DFT results

Compound  Space group  System  Theory  Volume [Å³/atom]  experiment
CsNa2TaSe3O  Cm  -  r2SCAN meta-GGA  29.0  -
PbSiP2  I-42d  -  GGA-PBEsol  21.7  -
RbNaRuF6  P312  -  vdW-DF2  18.9  -
SnGeSi4N8  Pm  -1% uniaxial strain along [100]  GFN1-xTB (tight binding)  11.7  -
ordered Si0.5Ge0.4Sn0.1  Imm2  -  r2SCAN meta-GGA  22.4  -
Nb3B2  P4/mbm  +2% uniaxial deformation along [110]  GGA-PBEsol  12.5  -
LiAgSi2  P-6m2  -  optPBE-vdW  31.5  -
Ta3VN5  Cm  -  MACE-MPA-0 (machine-learned potential)  10.9  -
NaAlSe2  P-3m1  -  SevenNet-0+D3(BJ) (machine-learned potential)  20.6  NaAlSe2 (C2/c): volume = 24.88 Å³/atom (diffraction)
Sr2ZnN2O8  C2/m  -  HSE06 hybrid DFT  13.1  -
NiCo2TiO6  R3  -  PET-OMat-S (machine-learned potential)  9.4  -
PbS  Amm2  -  PET-OMAD-S (machine-learned potential)  28.8  PbS (Fm-3m): volume = 25.91 Å³/atom (150 K, diffraction)
La2BiTe  Cmme  -0.75% biaxial strain in the (001) plane  HSE06 hybrid DFT  34.8  -
Hf5Zn2Al  I4/mmm  -  PET-MAD-S 1.6 (machine-learned potential)  18.9  -
SrZnGa2  Cmcm  -  r2SCAN meta-GGA  21.3  -
antifluorite Mg2Si  -  -  optB88-vdW  21.2  volume = 21.34 Å³/atom (diffraction)
Pb4CdS2Se3  R3m  under 4 GPa pressure  GGA-PBEsol  24.5  -
Fe14CoNi  I4/mmm  -  MACE-MPA-0 (machine-learned potential)  11.8  -
HfZrCo2Au2Zn2  P-4m2  -  GGA-PBEsol  15.4  -
AlBNP  C2/m  under 10 GPa pressure  DFT-LDA  11.5  -
GeBi2Se2Te2  R-3m  under 6 GPa pressure  r²SCAN+rVV10  25.4  -
pseudocubic CdIn2Se4  -  -  B3LYP  31.3  -
Cu2SrSe2  P-3m1  -  MACE-MPA-0+D3(BJ) (machine-learned potential)  20.5  -
W2CoAl3  R-3m  biaxially strained by +1.5% in the (0001) plane  GGA-PBEsol  13.8  -